Computed values

Calculations on rhombohedral CsKAuCl (R3m) with r2SCAN yield a lattice constant a of 4.747 Å, a lattice constant c of 24.18 Å, a density of 4.271 g/cm³, a mean distance to the nearest neighbour of 3.316 Å and a mean distance from K to its 6 nearest neighbours of 3.289 Å.
With PBEsol, we obtain for Si4Ge3Sn (Cm) (-3% biaxial strain in the (001) plane) a lattice constant a of 13.88 Å, a lattice constant b of 3.884 Å, a lattice constant c of 6.654 Å, a density of 4.173 g/cm³, a mean distance to the nearest neighbour of 2.377 Å and a shortest distance from Ge to its first shell of neighbours of 2.337 Å.
As measured, unstrained ScVO4 (I41/amd) has a density of 3600 kg/m³, or 3.6 g/cm³. With r2SCAN, we obtain for scheelite-type ScVO4 (I41/a) (+0.75% biaxial strain in the (001) plane) a lattice constant a of 4.888 Å, a lattice constant c of 10.55 Å, a density of 4.215 g/cm³, a mean distance to the nearest neighbour of 1.810 Å, a shortest distance from V to its first shell of neighbours of 1.730 Å and a longest distance from V to its first shell of neighbours of 1.730 Å.
Calculations on tetragonal CsRb2VO4 (I-42m) (P = 2.5 GPa) with r2SCAN yield a lattice constant a of 6.623 Å, a lattice constant c of 7.463 Å, a density of 4.249 g/cm³, a mean distance to the nearest neighbour of 2.127 Å and a mean distance from the Cs site to its 4 nearest neighbours of 3.103 Å.
Calculations on monoclinic Ba6Se3TeS2 (C2/m) (biaxially strained by -1% in the (001) plane) with r2SCAN yield a lattice constant a of 14.68 Å, a lattice constant b of 6.605 Å, a lattice constant c of 9.450 Å, a density of 4.785 g/cm³, a mean distance to the nearest neighbour of 3.238 Å and a shortest distance from Se to its first shell of neighbours of 3.282 Å.
Calculations on monoclinic Ca2InSbO6 (C2/m) (biaxially strained by +0.8% in the (100) plane) with r2SCAN yield a lattice constant a of 9.682 Å, a lattice constant b of 5.694 Å, a lattice constant c of 5.667 Å, a density of 5.370 g/cm³, a mean distance to the nearest neighbour of 2.072 Å and a shortest distance from O to its first shell of neighbours of 1.987 Å.
Experimentally, HgTe (F-43m) at ambient pressure has a density of 8.081 g/cm³ (single crystal, 290 K). Experimentally, HgTe (sphalerite, F-43m) at ambient pressure has a = 6.44 Å. Calculations on HgTe (F-43m) (at 1 GPa) with r2SCAN yield a lattice constant a of 6.527 Å, a density of 7.841 g/cm³, a mean distance to the nearest neighbour of 2.826 Å, a shortest distance from Hg to its first shell of neighbours of 2.826 Å, a longest distance from Hg to its first shell of neighbours of 2.826 Å and a change in volume of -2.320 %.
With r2SCAN, we obtain for tetragonal Ni3Sb (I4/mmm) a lattice constant a of 3.732 Å, a lattice constant c of 7.215 Å, a density of 9.845 g/cm³ and a mean distance to the nearest neighbour of 2.595 Å.
Calculations on tetragonal IrCu8 (I4/mmm) with r2SCAN yield a lattice constant a of 7.627 Å, a lattice constant c of 3.656 Å, a density of 10.94 g/cm³, a mean distance to the nearest neighbour of 2.516 Å, a shortest distance from Ir to its first shell of neighbours of 2.565 Å and a longest distance from Ir to its first shell of neighbours of 2.584 Å.
With r2SCAN, we obtain for MgLu2GeO6 (R3) a lattice constant a of 5.329 Å, a lattice constant c of 13.51 Å, a density of 8.137 g/cm³, a mean distance to the nearest neighbour of 1.972 Å, a shortest distance from O to its first shell of neighbours of 1.880 Å and a longest distance from O to its first shell of neighbours of 2.310 Å.
Calculations on ScInN2 (R-3m) (+1.5% biaxial strain in the (0001) plane) with PBEsol yield a lattice constant a of 3.284 Å, a lattice constant c of 31.15 Å, a density of 6.433 g/cm³, a mean distance to the nearest neighbour of 2.283 Å, a shortest distance from Sc to its first shell of neighbours of 2.250 Å and a longest distance from Sc to its first shell of neighbours of 2.284 Å.
Experimentally, PbO (phase not stated) has a density of 9.36 g/cm³ (given as specific gravity). Calculations on hexagonal PbO (lead monoxide) (P63mc) with r²SCAN+rVV10 yield a lattice constant a of 3.982 Å, a lattice constant c of 12.19 Å, a density of 8.857 g/cm³ and a mean distance to the nearest neighbour of 2.244 Å.
Calculations on RhCoPd2As2 (P-4m2) with r2SCAN yield a lattice constant a of 3.779 Å, a lattice constant c of 6.154 Å, a density of 9.913 g/cm³ and a mean distance to the nearest neighbour of 2.400 Å.
Experiment gives Ba0.5Ca0.5Ga2O4 (Imm2) a = 8.254, b = 9.208, c = 5.161 Å (293 K, diffraction, on the paper's own axes). Calculations on orthorhombic ordered Ba0.5Ca0.5Ga2O4 (Imm2) (P = 10 GPa) with r2SCAN yield a lattice constant a of 7.956 Å, a lattice constant b of 8.971 Å, a lattice constant c of 5.008 Å, a density of 5.428 g/cm³, a mean distance to the nearest neighbour of 1.914 Å and a shortest distance from Ba to its first shell of neighbours of 2.678 Å.
Calculations on rhombohedral Sc2ZnAl3 (R-3m) with r2SCAN yield a lattice constant a of 5.342 Å, a lattice constant c of 12.79 Å, a density of 3.722 g/cm³ and a mean distance to the nearest neighbour of 2.782 Å.
With HSE06, we obtain for tetragonal ordered PbS0.5Se0.25Te0.25 (I-4m2) a lattice constant a of 6.193 Å, a lattice constant c of 12.28 Å, a density of 7.750 g/cm³, a mean distance to the nearest neighbour of 2.981 Å, a shortest distance from Se to its first shell of neighbours of 3.101 Å and a longest distance from Se to its first shell of neighbours of 3.159 Å.